alpha-BaZn2As2 (Pnma); BEEF-vdW; volume 24 Å³ per atom [experimental value: volume = 23.19 Å³/atom (diffraction)]
B2 NiGa; r²SCANh; lattice constant a 2.869 Å [experimental value: a = 2.88 Å (CsCl type)]
orthorhombic alpha-copper(I) thiocyanate; HSEsol; energy of formation 0.1 eV per atom
CsCl-type ZrIr; OFR2; energy of formation -0.8 eV per atom
antifluorite magnesium germanide (Fm-3m); rev-vdW-DF2; volume 22 Å³ per atom
Ti2GaN MAX phase; HSE06+D3; bulk modulus 199 GPa [experimental value: bulk modulus = 189 GPa (hexagonal, fit to compression data up to about 50 GPa)]
black orthorhombic cesium lead triiodide; r²SCANh; calculated least direct gap 2.53 eV
ferroelectric LiTaO3 (R3c); BEEF-vdW; longitudinal speed of sound 5.63 km/s; transverse speed of sound 3.33 km/s; Debye temperature 496 K [experimental value: longitudinal speed of sound = 6.19 km/s, transverse speed of sound = 3.6 km/s, Debye temperature = 527.6 K (trigonal, 298 K, from elastic constants, Hill average of single-crystal elastic constants)]